Computed values

Task: estimate the PBE result for the (131) CrB-type VB surface.
Answer: work function 3.81 eV

Task: estimate the r2SCAN+rVV10 result for BaAsO2I (Cmcm).
Answer: density ρ 5.31 g/cc, energy relative to the most stable decomposition products 101 meV/atom and cohesive energy (E_coh) 4.43 eV atom⁻¹

Task: estimate the the study of a defect (r2SCAN+rVV10, against HSE06's band edges) result for a H interstitial defect in K2PdAs2 (Cmcm).
Answer: defect formation energy E_f (E_F at midgap, most favorable chemical potentials) 1.38 eV

Q: What does r2SCAN give for the (111) HfV2 surface (I4_1/amd)?
A: The E_surf is 2.22 J m⁻².

Q: What does HSE (33% exact exchange) defect energies in mass action give for 10^15.1 cm⁻³ S-doped CuI from growth at 200 °C and anion share 0.86?
A: The log10 of the free hole concentration p in cm⁻³ is 20.27, the log10 of the solid solubility limit in atoms/cm³ is 14.67 and the thermodynamic supersaturation is 0.0408 eV.

Q: What does PBE give for the (110) antiperovskite Lu3InN surface?
A: The work function is 2.88 eV.

Q: What does r2SCAN+rVV10 give for NbFeAs (Pnma)?
A: The volume per atom is 14.2 Å³/atom.

Q: What does r2SCAN+rVV10 give for the (100) surface of ZrPdBi (F-43m)?
A: The work function is 4.00 eV.

Task: estimate the optB86b-vdW result for HgSn7F32 (P4/mmm).
Answer: density ρ 5.02 g/cc and energy relative to the most stable decomposition products 23 meV/atom

Q: What does rev-vdW-DF2 give for Pb6SiI14 (R-3)?
A: The net magnetization is 0.00 μB per atom.

Q: What does PBEsol give for ErZrOs2 (P4/mmm) (remark: 4f moments left out)?
A: The net magnetization is 0.00 μB per atom.

Q: What does r2SCAN give for Zn2ThSi4O12 (P4/nbm)?
A: The density ρ is 5.09 g/cc, the energy relative to the most stable decomposition products is 50 meV/atom and the cohesive energy (E_coh) is 6.13 eV atom⁻¹.

Q: What does PBEsol give for AlAs on GaAs at −2.5% strain, cation first?
A: The magnitude of the barrier-layer strain ε_b is 2.76 %.

Q: What does r2SCAN+rVV10 give for KNa3Th2P4 (P-3m1)?
A: The computed E_g is 1.56 eV.

Q: What does r2SCAN+rVV10 give for RbNa2Ag3Sb2 (R-3m)?
A: The density ρ is 5.32 g/cc, the energy relative to the most stable decomposition products is -5 meV/atom and the cohesive energy (E_coh) is 2.63 eV atom⁻¹.

Task: estimate the r2SCAN, with faces that a learned potential relaxed and DFT didn't result for Tb2Mo4Al3C3 (C2/m).
Answer: E_f (5 nm NP, from slabs relaxed by MLIP, not DFT) -0.176 eV atom⁻¹

Q: What does PBE give for the (0001) Ni3TiS5 surface (P-3m1) (no spin)?
A: The E_surf is 0.01 J m⁻².

Task: estimate the r2SCAN result for Sr3MgZrO6 (R-3c).
Answer: net magnetization 0.00 μB per atom

Q: What does a learned potential, on slabs that it relaxed and DFT didn't give for SrZnOSe (P63mc)?
A: The weighted surface energy ⟨γ⟩ from the Wulff construction (slabs optimised with an ML potential, not with DFT) is 0.79 J m⁻², the percentage area of the dominant form in the equilibrium habit, from slabs optimised with a machine-learned interatomic potential and not DFT is 60 %, the flatness of the Wulff polyhedron based on surface slabs relaxed only with a machine-learned force field is 1, the elongation of the Wulff polyhedron based on surface slabs relaxed by a machine-learned force field instead of DFT is 2.5 and the Wulff shape sphericity (MLIP-relaxed slabs, no DFT relaxation) is 0.85.

Q: What does PBE-D4 give for Zr in FER-type silica with 0 Ge?
A: The magnitude of the CH3CN adsorption energy is 111 kJ/mol, the density ρ is 1.84 g/cc and the limiting pore aperture is 4.2 Å.

Task: estimate the r2SCAN result for GdMnSi (P4/nmm).
Answer: volume per atom 19.7 Å³/atom

Q: What does r2SCAN give for LaNiCu (P-6m2)?
A: The density ρ is 7.29 g/cc, the energy relative to the most stable decomposition products is 18 meV/atom, the cohesive energy (E_coh) is 4.38 eV atom⁻¹ and the DOS(E_F) is 0.65 per eV per atom.

Task: estimate the the study of a defect (r2SCAN+rVV10, against HSE06's band edges, with one trapped carrier's self-interaction removed) result for interstitial H in beta-V2O5 (P21/m).
Answer: defect formation energy E_f (E_F at midgap, most favorable chemical potentials) -0.61 eV

Task: estimate the LDA result for ZrPt5GaAl (I4mm) (compare: mixture).
Answer: DFT-LDA atomic volume 14.82 Å³/atom and E_f (LDA) -0.949 eV atom⁻¹

Q: What does PBE give for the (001) SrLa3Sb2 surface (P4/nmm)?
A: The E_surf is 0.37 J m⁻².

Task: estimate the r2SCAN+rVV10 result for layered perovskite K2NiF4.
Answer: volume per atom 14.7 Å³/atom
In experiments on it, the volume is 14.99 Å³/atom (diffraction).

Q: What does PBEsol give for SiC: 4H-SiC with 1 B, 2 C and 1 O added, and 1 Si removed, in charge state −1, structure 41ffab?
A: The relative energy (starting structure = 0) is 2.28 eV.

Q: What does r2SCAN+rVV10 give for guanajuatite (Bi2Se3)?
A: The density ρ is 7.65 g/cc, the energy relative to the most stable decomposition products is 11 meV/atom and the cohesive energy (E_coh) is 3.07 eV atom⁻¹.
When Bi2Se3 (R-3m) is measured, the density is 7.67 g/cm³ and the cohesive energy is 2.62 eV per atom (heats of formation).

Task: estimate the rev-vdW-DF2 result for Ca4PbI4 (C2/m).
Answer: heat of formation -1.22 eV atom⁻¹

Q: What does PBEsol with the dimer method give for Si primary knock-on atom in Si under +2.5% strain?
A: The return barrier is 0.789 eV.

Task: estimate the LDA result for ReAlSi (Cmcm).
Answer: heat of formation -0.49 eV atom⁻¹

Task: estimate the PBE result for RuIn2 (Fm-3m).
Answer: net magnetization 0.00 μB per atom